Calculated properties

Task: estimate the GGA-PBEsol result for cubic Cu$_4$GdIn (F-43m, cubic) (remark: doubtful).
Answer: largest local spin magnetic moment μ$_{spin}$ 6.788 Bohr magnetons
In experiments on it, the ordered moment is 6.9 μB (for Gd, 2 K, hot-neutron powder diffraction).